orthorhombic ordered Ge₀.₃₇₅Si₀.₆₂₅ (space group No. 38), (100)-plane biaxial strain: +2% by Tersoff (force field) -> lowest zone-center optical phonon frequency (negative if imaginary) 124.4 1/cm
SnSiC2 (space group P3m1) by SevenNet-l3i5 (machine-learned potential) -> bulk elastic modulus 177 GPa
GeSnS3Se (space group P3m1) by r2SCAN meta-GGA (remark: doubtful: it includes the strain energy of another functional's geometry) -> ΔH_f -0.30 eV atom⁻¹
tetragonal ordered Mg₀.₅Zn₀.₅O (space group No. 123), +3% strain applied along the [110] axis by PET-OMat-S (machine-learned potential) -> volume 10.1 Å³ per atom
monoclinic ordered Mg₀.₇₅Zn₀.₂₅S (space group No. 8) by SevenNet-l3i5 (machine-learned potential) -> volume 22.4 Å³ per atom
titanium dioxide-II by DFT (PBE) -> harmonic mean of the directional hole effective masses 1.525 m_0 [experiment: TiO2 (anatase, I41/amd): hole mass 0.8 m_e (298 K)]
trigonal ordered Mg₀.₂Zn₀.₈O (space group No. 156), ordering with P3m1 symmetry, 20% of pairs unlike by DFT (PBEsol) -> calculated lowest direct band-gap energy E_dir 0.907 eV [experiment: Mg0.2Zn0.8O (alloy, Fm-3m): smallest direct gap 4.73 eV (film, abstract says band gap)]
orthorhombic ordered Al₀.₇₅In₀.₂₅P (space group No. 38), +0.75% strain applied along the [100] axis by HSE06@PBE -> calculated lowest direct band-gap energy E_dir 2.233 eV
tetragonal SnRuPb₂O₆ (space group No. 123) by r2SCAN meta-GGA (remark: doubtful) -> electronic density of states near the Fermi level (within about 0.2 eV) 0.199 states/eV per atom, highest spin magnetic moment among all atomic sites 1.436 μB
CrN (space group P-6m2), +1.2% biaxial strain in the (11-20) plane by AM05 -> volume 7.9 Å³ per atom [experiment: unstrained CrN (Fm-3m): volume 8.92 Å³/atom (diffraction)]
tetragonal NiCoW₂ (space group No. 123) by DFT (PBEsol) (remark: not the ground state) -> electronic density of states near the Fermi level (within about 0.2 eV) 1.226 states/eV per atom, spin polarization near the Fermi level 0.24 %, highest spin magnetic moment among all atomic sites 0.263 μB
A7 antimony, pressurized to 4 GPa by r2SCAN+SOC (remark: doubtful) -> electronic density of states near the Fermi level (within about 0.2 eV) 0.141 states/eV per atom